First-principles data

Ni<sub>4</sub>Lu<sub>3</sub>YSb<sub>4</sub> [P-43m, #215] (at 6 GPa) was studied in MACE-MPA-0 (machine-learned potential) (remark: without LO-TO splitting), where its highest zone-center phonon frequency equals 230 cm-1.
Within DFT-PBEsol, InAl5P2As4 [Pmm2] (+2.4% biaxial strain in the (010) plane, other dimensions held) is found to have a mean electron effective mass of 0.31 m_e.
Within WC, Ga<sub>3</sub>Te<sub>2</sub>S [P-3m1, #164] (ordering with P-3m1 symmetry, 17% of pairs unlike) (remark: doubtful: it includes the strain energy of another functional's geometry) is found to have an energy relative to the P-3m1 order with 33% unlike pairs of -7.173 meV/atom.
Ga<sub>3</sub>PAs<sub>2</sub> [P3m1, #156] was studied in DFT-PBEsol, where its elastic Debye temperature equals 361.3 K.
GeSi<sub>5</sub>N<sub>8</sub> [I-4, #82] was studied in PBE0@PBE, where its calculated smallest direct gap equals 5.951 eV.
Within rev-vdW-DF2, ScInO<sub>3</sub> [P6<sub>3</sub>/mmc, #194] is found to have a calculated smallest direct gap of 2.415 eV.
Within HSE03, Sn<sub>3</sub>BaO<sub>4</sub> [Cm, #8] is found to have a calculated smallest direct gap of 1.233 eV.
Within DFT-PBEsol, Al<sub>2</sub>Ru [P-3m1, #164] is found to have a formation energy of -0.28 eV/atom.
high quartz (SiO<sub>2</sub>) ((0001) in-plane biaxial strain of +1.6%, no out-of-plane cell relaxation) was studied in non-SCC DFTB (tight binding) (remark: without LO-TO splitting), where its highest zone-center phonon frequency equals 1172 cm-1. In experiments on unstrained SiO2 (rutile (stishovite), P42/mnm), the highest zone-centre phonon is 967 cm⁻¹ (Raman scattering).
Within BLYP, AgNaBr<sub>2</sub> [P4/mmm, #123] is found to have a mean electron effective mass of 0.25 m_e.
FeCoPtNi [Pmmm] (+4.5% shear strain between [010] and [100]) was studied in DFT-PBEsol, where its mean distance to the nearest neighbour equals 2.491 Å, its shortest distance from Pt to its first shell of neighbours equals 2.491 Å and its longest distance from Pt to its first shell of neighbours equals 2.605 Å.
Within DFT-PBE, PbCaF<sub>4</sub> [R-3m, #166] (biaxial ε<sub>∥</sub> = +1%, (0001) plane) is found to have a calculated band gap of 4.64 eV.
Within DFT-r2SCAN, VSiC2 [P-4m2] is found to have a formation energy of 0.04 eV/atom.
Within GW (G0W0 from PBE), AlPO<sub>4</sub> [I-4, #82] (biaxial ε<sub>∥</sub> = -2%, (001) plane) is found to have a calculated band gap of 9.15 eV. Experimentally, unstrained AlPO4 (phase not stated) has an optical gap of 8.1 eV.
V<sub>3</sub>TiO<sub>8</sub> [P2/m, #10] (biaxial ε<sub>∥</sub> = -0.5%, (001) plane) was studied in SevenNet-0 (machine-learned potential), where its energy relative to the unstrained cell equals 0.350 meV/atom and its mean in-plane stress, positive in tension equals -1.044 GPa.
Within HSE06@PBE, Cs2S3 [Cmc21] (+1.8% shear strain between [010] and [001]) is found to have a calculated band gap of 2.40 eV.
Within DFT-r2SCAN, Ti<sub>4</sub>CuLiS<sub>8</sub> [F-43m, #216] (-1% axial strain in the [111] direction) is found to have a volume of 18.0 Å³/atom.
Within DFT-PBEsol, AlV<sub>2</sub>C MAX phase (remark: doubtful: it includes the strain energy of another functional's geometry) is found to have a formation energy of -0.55 eV/atom. Experimentally, it has a formation enthalpy of -188.3 kJ/mol (298 K, from measured equilibrium temperature).
Within DFT-PBEsol, NbCsF<sub>6</sub> [R-3, #148] (-1% axial strain in the [0001] direction) is found to have a lowest optical phonon at the zone centre (negative if imaginary) of 35.46 cm⁻¹, a mean electronic relative permittivity of 2.237, a long-wavelength refractive index (mean over directions) of 1.496 and a birefringence (extraordinary less ordinary index) of 0.026.
Within GW (G0W0 from PBE), SrCaNF [R3m, #160] (biaxial ε<sub>∥</sub> = +1%, (0001) plane) is found to have a calculated smallest direct gap of 2.933 eV.
C [Fd-3m, #227] (sheared by +1.8% between the [110] and [001] axes) was studied in PBEsol0, where its calculated smallest direct gap equals 7.405 eV. As measured, unstrained C (diamond, Fd-3m) has a smallest direct gap of 7.12 eV (natural diamond, onset of direct absorption, optical absorption).
Within DFT-PBE, Ga<sub>4</sub>InP<sub>5</sub> [Imm2, #44] (+3% axial strain in the [100] direction) is found to have a hole mass (harmonic mean over directions) of 0.176 m_e, an energy relative to the unstrained cell of 6.597 meV/atom and a uniaxial stress, positive in tension of 3.274 GPa.
RuSrO<sub>3</sub> [Pnma, #62] (biaxial ε<sub>∥</sub> = +1.2%, (100) plane) was studied in DFT-r2SCAN, where its density of states within about 0.4 eV of the Fermi level equals 0.842 states/eV per atom, its energy relative to the unstrained cell equals 2.445 meV/atom and its mean in-plane stress, positive in tension equals 3.097 GPa.
Mo<sub>3</sub>WTe<sub>8</sub> [Pmm2, #25] was studied in rev-vdW-DF2 (remark: doubtful), where its mean electron effective mass equals 0.48 m_e.
Within DFT (LDA), GaAl2AsSb2 [P3m1] is found to have an elastic constant C13 of 30.86 GPa, an elastic constant C33 of 122.2 GPa and an elastic constant C44 of 31.71 GPa.
SrAl2SnO6 [P4/mmm] was studied in DFT-PBE (remark: doubtful: it includes the strain energy of another functional's geometry), where its formation energy equals -2.32 eV/atom.
NbFeO<sub>4</sub> [F222, #22] was studied in r2SCAN+rVV10, where its calculated band gap equals 1.40 eV. When NbFeO4 (phase not stated) is measured, the optical gap is 2.05 eV (indirect, photoelectrolysis quantum efficiency).
SnSi3C2Ge2 [Cm] was studied in PET-OMat-S (machine-learned potential), where its shear modulus (Hill average) equals 64.55 GPa and its Young's modulus (Hill average) equals 159.6 GPa.
Within GFN1-xTB (tight binding), SnSi<sub>4</sub>Ge<sub>5</sub> [R3m, #160] (biaxial ε<sub>∥</sub> = -2.25%, (0001) plane) is found to have a density of states within about 0.2 eV of the Fermi level of 0.090 states/eV per atom, an energy relative to the unstrained cell of 11.24 meV/atom and a mean in-plane stress, positive in tension of -3.227 GPa.
Ba<sub>2</sub>OS [R-3m, #166] was studied in HSE06@PBE, where its calculated smallest direct gap equals 3.179 eV.
Within PET-OMAD-S (machine-learned potential), Pt8GeSi7 [Cm] (+1% biaxial strain in the (010) plane) is found to have a volume of 15.1 Å³/atom.
Within PET-OMat-S (machine-learned potential), Pb<sub>7</sub>S<sub>4</sub>Se<sub>3</sub> [R-3m, #166] (ordering with R-3m symmetry, 14% of pairs unlike) is found to have a formation energy of -0.56 eV/atom.